Simulation summary

compound	space group	case	method	remark	calculated smallest direct gap [eV]	observed
orthorhombic BaHfSe$_{3}$	#63	-	HISS	-	1.555	-
tetragonal Br$_{4}$Cl$_{2}$Rb$_{2}$Te	#87	(101) face, 18.3-Å-thick slab	DFT-HSE06	-	3.062	-
monoclinic AgGaTe$_{3}$Zn	#8	(010) face, 8.7-Å-thick slab	HSE12	-	2.441	-
ZnSi2O5	Cmcm	(001) surface, 4.9 Å film	DFT-HSE06	-	4.598	-
hexagonal N$_{2}$SeZr$_{2}$	#194	(10$\bar{1}$1) face, 6.1-Å-thick slab	DFT-HSE06	-	1.732	-
monoclinic HfPt$_{4}$S$_{4}$Se$_{6}$	#8	two-dimensional (2D) nanosheet, layer number N = 1	HSE06+D3(BJ)	-	1.536	-
rhombohedral AsPSc$_{2}$	#166	(11$\bar{2}$0) face, 3.8-Å-thick slab	HISS	-	2.104	-
CdGeO$_{3}$ perovskite	#62	-	DFT-PBEsol	-	1.159	-
orthorhombic SSn	#19	-	DFT-HSE06	-	1.954	SSn (α, orthorhombic): smallest direct gap = 1.3 eV
orthorhombic BaO$_{2}$Zn	#33	-	HSE12	-	4.264	-
monoclinic HfO$_{2}$	#12	-	DFT-HSE06	-	6.622	HfO2 (monoclinic, P21/c): smallest direct gap = 5.61 eV (powder, 300 K, diffuse reflectance)
monoclinic Pt$_{2}$S$_{6}$Zr	#12	two-dimensional (2D) nanosheet, number of layers: 2	rVV10	doubtful: the cells may differ in a second way, such as a distortion that only some of them made, so their differences needn't come from the stated change	1.160	-
orthorhombic Au$_{3}$O$_{2}$Rb$_{5}$	#55	-	DFT-r2SCAN	-	1.157	-
monoclinic Bi$_{3}$InSe$_{6}$	#11	-	DFT-PBEsol	-	0.629	-
tetragonal S$_{4}$TeZn$_{5}$	#82	-	PBEsol+D3	-	1.877	-
tetragonal BiFSe$_{2}$Sr	#129	two-dimensional (2D) nanosheet, number of layers: 2	r²SCAN+D3(BJ)	-	0.644	-